Simulation summary

CaCu5-type YNi₅ by SevenNet-l3i5 (machine-learned potential) → volume 14 Å³ per atom; vs experiment: volume 13.58 Å³/atom (diffraction)
Hf₂SnS₃Se₃ (Cm) by PET-OMat-S+D3(BJ) (machine-learned potential) → volume 23 Å³ per atom
Co6NiPdSi8 (R3) by DFT-LDA → volume 11 Å³ per atom
beta-germanium nitride (P6₃/m) by GGA-PBEsol → volume 12 Å³ per atom
zinc-blende gallium phosphide by PET-MAD-S 1.6+D3(BJ) (machine-learned potential) → volume 20 Å³ per atom; vs experiment: volume 20.24 Å³/atom (diffraction)
InGaAl₄P₆ (P3m1) by r²SCAN → volume 21 Å³ per atom
AlInPSb (Cm) by PET-MAD-S 1.6 (machine-learned potential) → volume 27 Å³ per atom
BeTi (R3̄m) by r²SCAN → volume 13 Å³ per atom
ordered Hf₀.₅Zr₀.₅TaNbN₃ (Cm) by MACE-MPA-0 (machine-learned potential) → volume 11 Å³ per atom
PbSnSSe (R3m) by MACE-MPA-0 (machine-learned potential) → volume 28 Å³ per atom
cubic strontium titanate by PW91 → volume 12 Å³ per atom; vs experiment: volume 11.91 Å³/atom (diffraction)
W₂CrMoO₁₂ (Amm2) by GGA-PBEsol → volume 14 Å³ per atom
2H-niobium diselenide by rev-vdW-DF2 → volume 21 Å³ per atom; vs experiment: volume 21.44 Å³/atom (diffraction)
Ta2NbTe6 (C2/m) by GGA-PBEsol → volume 26 Å³ per atom
ordered In₀.₂₅Ga₀.₇₅Sb (P4̄3m) by GGA-PBEsol → volume 30 Å³ per atom
ordered Mg₀.₅Zn₀.₅F₂ (P4̄2₁m) by GGA-PBE → volume 12 Å³ per atom